Calculated properties

orthorhombic Ni3Pd3Ga2 [Pmmm, orthorhombic] by HSEsol -> magnetic moment per atom 0.26 μB per atom
Y3Sc2SiTe5 [C2/m], +0.8% biaxial strain in the (010) plane by HSE06 -> DOS near EF (about ±0.4 eV) 0.259 states/eV per atom, strain-induced change in total energy 1.566 meV/atom, mean in-plane stress (negative in compression) 1.027 GPa
trigonal Ta2HfSiC4 [P3m1, trigonal] by PET-OMat-S (machine-learned potential) -> elastic tensor component C44 55.78 GPa, ν (Hill average) 0.350, longitudinal acoustic velocity (polycrystalline average) 5.315 km/s, polycrystalline transverse sound velocity 2.551 km/s, Debye temperature from elastic wave velocities 356.5 K
monoclinic Zr4InGa [C2/m, monoclinic] by TM (remark: doubtful: the average over energy may be far from the value at the Fermi level itself, and can even change the other way) -> DOS near EF (about ±0.2 eV) 0.723 states/eV per atom
orthorhombic Cl [Cmce, orthorhombic] by r2SCAN+D3(BJ) -> minimum optical phonon frequency ω_min at the Γ point (imaginary modes negative) 47.64 cm^-1
trigonal CoNi3SiGe [P3m1, trigonal], pressure: 9 GPa by LDA -> DOS near EF (about ±0.2 eV) 0.526 states/eV per atom
trigonal NiTi [P-3, trigonal] by PBEsol -> mean atomic volume 13.1 A^3/atom; vs experiment: volume = 13.66 Å³/atom (diffraction)
Ni3Se4 [Fd-3m], +1.5% biaxial strain in the (001) plane, other dimensions held by PET-OMat-S (machine-learned potential) -> strain-induced change in total energy 5.091 meV/atom, mean in-plane stress (negative in compression) 2.973 GPa